Calculated properties

Q: What does PBE give for Ti₄SiC₃ [P6₃/mmc]?
A: The E_form is -0.8 eV atom⁻¹.

Q: What does PBEsol+DMFT at 600 K, paramagnetic give for MnLaPO [P4/nmm] (double counting: following, kelvin: 600)?
A: The paramagnetic DMFT band gap is 0.7 eV, the largest long-time local moment (z component, paramagnetic DMFT) is 4.3 μB and the largest single-axis instantaneous local moment from dynamical mean-field theory is 4.42 μB.
In experiments on MnLaPO (P4/nmm), the band gap is 1.0 eV (295 K, infrared transmission).

Task: estimate the r²SCAN result for Fe4Rh [R-3m].
Answer: calculated density 8.70 g/cm³, cohesive energy per atom 4.94 eV atom⁻¹ and DOS at the Fermi level 0.385 per eV per atom

Q: What does r²SCAN give for FeGdC₂ [Amm2] (remark: the magnetic order is undecided)?
A: The net spin moment is 0.0 μ_B/atom.